First-principles data

Co2Te3O8 (C2/c), transition: Néel | HSE06 fit to orders | MFA antiferromagnetic ordering temperature T_N by total-energy mapping with the HSE06 hybrid functional 49 K | Curie-Weiss temperature from HSE06 energy mapping -56 K | spin-wave bandwidth (HSE06, total-energy mapping) 8 meV | spin-wave velocity vsw from exchange constants fitted to magnetic orders in HSE06 3.6 km s⁻¹
orthorhombic Ca₃Mn₂O₇ (Cmc2₁, #36), transition: Néel | HSE06 fit to orders | MFA antiferromagnetic ordering temperature T_N by total-energy mapping with the HSE06 hybrid functional 102 K | Curie-Weiss temperature from HSE06 energy mapping -151 K | spin-wave bandwidth (HSE06, total-energy mapping) 20 meV | spin-wave velocity vsw from exchange constants fitted to magnetic orders in HSE06 7.3 km s⁻¹
Na2Ni7O14 (P-1), transition: Néel | HSE06 fit to orders | MFA antiferromagnetic ordering temperature T_N by total-energy mapping with the HSE06 hybrid functional 12 K | Curie-Weiss temperature from HSE06 energy mapping -8 K | spin-wave bandwidth (HSE06, total-energy mapping) 5 meV | spin-wave velocity vsw from exchange constants fitted to magnetic orders in HSE06 1.5 km s⁻¹
K₂CoPt₂S₄ (C2/m, #12), transition: Néel | HSE06 fit to orders | MFA antiferromagnetic ordering temperature T_N by total-energy mapping with the HSE06 hybrid functional 40 K | Curie-Weiss temperature from HSE06 energy mapping -40 K | spin-wave bandwidth (HSE06, total-energy mapping) 21 meV | spin-wave velocity vsw from exchange constants fitted to magnetic orders in HSE06 16.9 km s⁻¹
orthorhombic gadolinium orthoaluminate, transition: Néel | HSE06 fit to orders | MFA antiferromagnetic ordering temperature T_N by total-energy mapping with the HSE06 hybrid functional 6 K | Curie-Weiss temperature from HSE06 energy mapping -4 K | spin-wave bandwidth (HSE06, total-energy mapping) 1 meV | spin-wave velocity vsw from exchange constants fitted to magnetic orders in HSE06 0.2 km s⁻¹; vs experimental value: Curie-Weiss temperature -4.6 K (orthorhombic perovskite)
Y₂Cu₂O₅ (Pna2₁, #33), transition: Néel | HSE06 fit to orders | MFA antiferromagnetic ordering temperature T_N by total-energy mapping with the HSE06 hybrid functional 47 K | Curie-Weiss temperature from HSE06 energy mapping 46 K | spin-wave bandwidth (HSE06, total-energy mapping) 47 meV | spin-wave velocity vsw from exchange constants fitted to magnetic orders in HSE06 1.3 km s⁻¹
iron titanium trioxide (FeTiO₃) (P1̄, #2), transition: Néel | HSE06 fit to orders | MFA antiferromagnetic ordering temperature T_N by total-energy mapping with the HSE06 hybrid functional 82 K | Curie-Weiss temperature from HSE06 energy mapping 49 K | spin-wave bandwidth (HSE06, total-energy mapping) 19 meV | spin-wave velocity vsw from exchange constants fitted to magnetic orders in HSE06 1.6 km s⁻¹; vs experimental value: FeTiO3 (ilmenite, R-3): Curie-Weiss temperature 17 K
Ba₈Mn₈O₂₁ (Pm, #6), transition: Néel | HSE06 fit to orders | MFA antiferromagnetic ordering temperature T_N by total-energy mapping with the HSE06 hybrid functional 390 K | Curie-Weiss temperature from HSE06 energy mapping -317 K | spin-wave bandwidth (HSE06, total-energy mapping) 45 meV | spin-wave velocity vsw from exchange constants fitted to magnetic orders in HSE06 11.5 km s⁻¹
Mg₃NiO₄ (Pm3̄m, #221), transition: Néel | HSE06 fit to orders | MFA antiferromagnetic ordering temperature T_N by total-energy mapping with the HSE06 hybrid functional 481 K | Curie-Weiss temperature from HSE06 energy mapping -546 K | spin-wave bandwidth (HSE06, total-energy mapping) 123 meV | spin-wave velocity vsw from exchange constants fitted to magnetic orders in HSE06 45.0 km s⁻¹
YMoO₃ (Pnma, #62), transition: Néel | HSE06 fit to orders | MFA antiferromagnetic ordering temperature T_N by total-energy mapping with the HSE06 hybrid functional 397 K | Curie-Weiss temperature from HSE06 energy mapping -430 K | spin-wave bandwidth (HSE06, total-energy mapping) 69 meV | spin-wave velocity vsw from exchange constants fitted to magnetic orders in HSE06 27.2 km s⁻¹
pyrophanite (manganese metatitanate), transition: Néel | HSE06 fit to orders | MFA antiferromagnetic ordering temperature T_N by total-energy mapping with the HSE06 hybrid functional 132 K | Curie-Weiss temperature from HSE06 energy mapping -166 K | spin-wave bandwidth (HSE06, total-energy mapping) 13 meV | spin-wave velocity vsw from exchange constants fitted to magnetic orders in HSE06 4.3 km s⁻¹; vs experimental value: Curie-Weiss temperature -210 K (I, magnetic susceptibility), highest magnon energy 10.7 meV (at 2 K, by inelastic neutron scattering)
Ti₂V₄O₉ (P3̄c1, #165), transition: Néel | HSE06 fit to orders | MFA antiferromagnetic ordering temperature T_N by total-energy mapping with the HSE06 hybrid functional 974 K | Curie-Weiss temperature from HSE06 energy mapping -343 K | spin-wave bandwidth (HSE06, total-energy mapping) 218 meV | spin-wave velocity vsw from exchange constants fitted to magnetic orders in HSE06 17.2 km s⁻¹
β-nickelous oxalate, transition: Néel | HSE06 fit to orders | MFA antiferromagnetic ordering temperature T_N by total-energy mapping with the HSE06 hybrid functional 60 K | Curie-Weiss temperature from HSE06 energy mapping -57 K | spin-wave bandwidth (HSE06, total-energy mapping) 16 meV | spin-wave velocity vsw from exchange constants fitted to magnetic orders in HSE06 9.0 km s⁻¹
MgVO₃ (Cmcm, #63), transition: Néel | HSE06 fit to orders | MFA antiferromagnetic ordering temperature T_N by total-energy mapping with the HSE06 hybrid functional 12 K | Curie-Weiss temperature from HSE06 energy mapping 8 K | spin-wave bandwidth (HSE06, total-energy mapping) 13 meV | spin-wave velocity vsw from exchange constants fitted to magnetic orders in HSE06 0.9 km s⁻¹
Ca₂NiTeO₆ (P2₁/c, #14), transition: Néel | HSE06 fit to orders | MFA antiferromagnetic ordering temperature T_N by total-energy mapping with the HSE06 hybrid functional 12 K | Curie-Weiss temperature from HSE06 energy mapping -26 K | spin-wave bandwidth (HSE06, total-energy mapping) 5 meV | spin-wave velocity vsw from exchange constants fitted to magnetic orders in HSE06 3.2 km s⁻¹